C6H12BNO6 (C2221): theory against experiment

### Volume
| source | value | notes |
|---|---|---|
| r²SCAN+rVV10 | 8.64 Å³/atom | calculated |
| lab | 9.17 Å³/atom | 293 K, diffraction |